First-principles data

WZ AlAs was studied in GFN1-xTB (tight binding) (remark: without LO-TO splitting), where its highest-frequency Γ mode without LO–TO splitting equals 343 cm-1. Measurements on AlAs (zinc blende, F-43m) find a highest zone-centre phonon of 363 cm⁻¹ (Raman).

Within PET-OMat-S (machine-learned potential), TiSi (space group Cmmm) (+1.5% biaxial strain in the (010) plane) (remark: without LO-TO splitting) is found to have a highest-frequency Γ mode without LO–TO splitting of 352 cm-1.

Within DFT-PBE, ordered In0.5Ga0.5As (space group P3m1, no. 156) (ε_biax = -0.5% in the (0001) plane) (remark: without LO-TO splitting) is found to have a highest-frequency Γ mode without LO–TO splitting of 234 cm-1.

Within MACE-MPA-0 (machine-learned potential), ZnMgAl4S8 (space group F-43m, no. 216) (remark: without LO-TO splitting) is found to have a highest-frequency Γ mode without LO–TO splitting of 412 cm-1.

Within PET-MAD-S 1.6 (machine-learned potential), HgCdSeTe (space group R3m, no. 160) (ε_biax = +2% in the (0001) plane) (remark: without LO-TO splitting) is found to have a highest-frequency Γ mode without LO–TO splitting of 155 cm-1.

Within DFT-PBEsol, TaGe (space group F-43m) (remark: without LO-TO splitting) is found to have a highest-frequency Γ mode without LO–TO splitting of 244 cm-1.

PtHfSi (space group F-43m, no. 216) (ε_biax = -1% in the (110) plane) was studied in DFT-PBE (remark: without LO-TO splitting), where its highest-frequency Γ mode without LO–TO splitting equals 263 cm-1.

tetragonal ZrO2 ((110) biaxial strain, ε∥ = +2%, ε⊥ = 0) was studied in DFT-PBEsol (remark: without LO-TO splitting), where its highest-frequency Γ mode without LO–TO splitting equals 615 cm-1. As measured, unstrained ZrO2 (tetragonal, P42/nmc) has a highest zone-centre phonon of 648 cm⁻¹ (powder, Raman spectroscopy).

Within PET-MAD-S 1.6 (machine-learned potential), cubic Laves phase Au2Na (ε_biax = -1.5% in the (001) plane) (remark: without LO-TO splitting) is found to have a highest-frequency Γ mode without LO–TO splitting of 204 cm-1.

Al3SbAs2 (space group P3m1, no. 156) (+6.75% [11-20]/[1-100] shear strain) was studied in PET-OMat-S (machine-learned potential) (remark: without LO-TO splitting), where its highest-frequency Γ mode without LO–TO splitting equals 352 cm-1.

ordered Ga0.75Al0.25 (space group P4/mmm, no. 123) was studied in PET-OMAD-S (machine-learned potential) (remark: without LO-TO splitting), where its highest-frequency Γ mode without LO–TO splitting equals 221 cm-1.

Within DFT-PBE, InBSF4 (space group F-43m) (remark: doubtful; without LO-TO splitting) is found to have a highest-frequency Γ mode without LO–TO splitting of 1008 cm-1.

Within DFT-r2SCAN, Al2GaN3 (space group P3m1, no. 156) (remark: without LO-TO splitting) is found to have a highest-frequency Γ mode without LO–TO splitting of 796 cm-1.

Al3TiN4 (space group P-43m, no. 215) was studied in DFT (LDA) (remark: without LO-TO splitting), where its highest-frequency Γ mode without LO–TO splitting equals 718 cm-1.

Within SevenNet-l3i5 (machine-learned potential), TlNi3Te3 (space group P63/m, no. 176) (remark: without LO-TO splitting) is found to have a highest-frequency Γ mode without LO–TO splitting of 213 cm-1.

Within DFT-PBE, rock-salt BaTe (space group Fm-3m) (remark: without LO-TO splitting) is found to have a highest-frequency Γ mode without LO–TO splitting of 89 cm-1.